WN (P63/mmc)
functional: GGA-PBEsol
volume: 10 Å³/atom
experimental value: WN (P-6m2): volume = 10.23 Å³/atom (diffraction)

Al$_3$As$_2$Sb (Imm2, orthorhombic), [010] axis strained by +2%, remaining dimensions unchanged
functional: GGA-PBEsol
remark: without LO-TO splitting
top optical phonon: 340 cm-1

Hf$_3$ZrO$_8$ (Cmmm, orthorhombic)
functional: DFT-LDA
computed band gap: 3.3 eV

wurtzite ZnSe (P6$_3$mc, hexagonal)
functional: GGA-PBEsol
lattice constant a: 3.981 Å
lattice constant c: 6.543 Å
density: 5.337 g/cm³
mean distance to the nearest neighbour: 2.442 Å
experimental value: a = 3.996, c = 6.54 Å (hexagonal), density = 5.266 g/cm³ (wurtzite)

PbHgSSe (R3m, rhombohedral)
functional: PET-OMat-S (machine-learned potential)
remark: without LO-TO splitting
top optical phonon: 169 cm-1

HfSi$_5$C$_5$Sn (P3m1, trigonal)
functional: GGA-PBE
density of states within about 0.4 eV of the Fermi level: 0.155 states/eV per atom

ZnSiN2 (P3m1)
functional: GGA-PBE
computed smallest direct gap: 0.610 eV

Sn$_2$Ge$_5$Si (P3m1, trigonal), +1.5% uniaxial deformation along [0001]
functional: DFT-LDA
energy relative to the unstrained cell: 2.223 meV/atom
uniaxial stress, positive in tension: 1.988 GPa

HfZrTiS6 (P3m1)
functional: r²SCAN
density of states within about 0.2 eV of the Fermi level: 0.280 states/eV per atom

NbMoCSi (P3m1, trigonal)
functional: MACE-MPA-0 (machine-learned potential)
volume: 13 Å³/atom

CsTlClBr (P4mm, tetragonal)
functional: GW (G0W0 from LDA)
computed band gap: 4.9 eV

Sr$_2$BiNbO$_6$ (Pmm2, orthorhombic)
functional: revTPSS
mean electron mass: 1.76 m_e